[DFT-PBE] ScTlAs2 (space group #156), at 4 GPa: volume = 25.1 Å3/atom
[DFT-PBEsol] gamma-WO3: volume = 13.7 Å3/atom [measured: volume 13.24 Å³/atom (diffraction)]
[DFT-PBE] CoAl2 (space group P-3m1), no spin: volume = 13.7 Å3/atom
[DFT-PBE] monoclinic ZrO2, +0.8% biaxial strain in the (100) plane: volume = 12.2 Å3/atom [measured: unstrained ZrO2 (P21/c): volume 11.73 Å³/atom (298 K, diffraction)]
[DFT-r2SCAN] CoSe (space group P63/mmc), -2.4% uniaxial strain along [0001]: volume = 14.3 Å3/atom [measured: unstrained CoSe (P63/mmc): volume 15.12 Å³/atom (diffraction)]
[DFT-r2SCAN] Ga5AlAs6 (space group #8): volume = 22.8 Å3/atom
[DFT (LDA)] 3R-WS2, -1% uniaxial strain along [0001]: volume = 17.0 Å3/atom [measured: unstrained WS2 (R3m): volume 17.74 Å³/atom (diffraction)]
[DFT (LDA)] Zr2WTiSi4 (space group #6), -2.4% uniaxial strain along [100]: volume = 15.2 Å3/atom
[PET-OMat-S (machine-learned potential)] LiPd2FeO4 (space group #12): volume = 11.3 Å3/atom
[DFT-PBE] BaCa2PbO (space group #123), +1% biaxial strain in the (100) plane: volume = 27.7 Å3/atom
[DFT-PBEsol] Al4SnSiO10 (space group Amm2): volume = 10.1 Å3/atom
[DFT-r2SCAN] HfSnO4 (space group I41/a), at 8 GPa: volume = 10.8 Å3/atom
[optB88-vdW] AlB3N2Sb2 (space group Pmm2): volume = 15.6 Å3/atom
[DFT-PBEsol] Al2InGaO6 (space group #187): volume = 10.9 Å3/atom
[DFT-PBE] In3P2As (space group #119): volume = 27.3 Å3/atom
[DFT (LDA)] 1T-SnSe2: volume = 24.5 Å3/atom [measured: volume 25.64 Å³/atom (diffraction)]
[PBE+D3(BJ)] Nb2Mo2SSe7 (space group #156), -0.8% uniaxial strain along [1-100]: volume = 20.0 Å3/atom
[rev-vdW-DF2] rock-salt ScBi (space group #225): volume = 27.6 Å3/atom
[GFN1-xTB (tight binding)] InAl2PAs2 (space group Imm2): volume = 22.8 Å3/atom
[DFT-PBE] TaNbC (space group #156), +1.5% biaxial strain in the (11-20) plane: volume = 14.3 Å3/atom
[DFT-PBE] HfTiGe2Si2 (space group #5): volume = 16.2 Å3/atom
[DFT-PBEsol] InGa5Sb6 (space group Cm): volume = 29.5 Å3/atom
[DFT-PBEsol] Li2NbBiO6 (space group #146): volume = 11.8 Å3/atom
[DFT (LDA)] α-quartz SiO2 (space group #154), at 1.5 GPa: volume = 11.8 Å3/atom [measured: SiO2 (P3221) at ambient pressure: volume 12.57 Å³/atom (diffraction)]
[DFT-r2SCAN] Ca2ZrRuO6 (space group P4/mmm): volume = 12.9 Å3/atom
[PET-MAD-S 1.6 (machine-learned potential)] CsPbBrI2 perovskite (space group #123): volume = 47.8 Å3/atom [measured: CsPbBrI2 (P21/m): volume 48.16 Å³/atom (295 K, diffraction)]
[DFT-r2SCAN] orthorhombic LaYO3 (space group #62), started as Pnma: volume = 15.3 Å3/atom
[EAM (force field)] PtPd2 (space group #71): volume = 14.6 Å3/atom
[PET-OMat-S (machine-learned potential)] Ta3Si5 (space group #123): volume = 15.3 Å3/atom
[PET-OMat-S (machine-learned potential)] Co5Ag6Ni (space group P3m1): volume = 14.4 Å3/atom
[DFT-PBE] SnPtTe4 (space group #10), +1.2% uniaxial strain along [010]: volume = 29.5 Å3/atom
[DFT-PBE] LaF3 (space group #62), +0.5% uniaxial strain along [100]: volume = 14.7 Å3/atom [measured: unstrained LaF3 (P-3c1): volume 13.80 Å³/atom (diffraction)]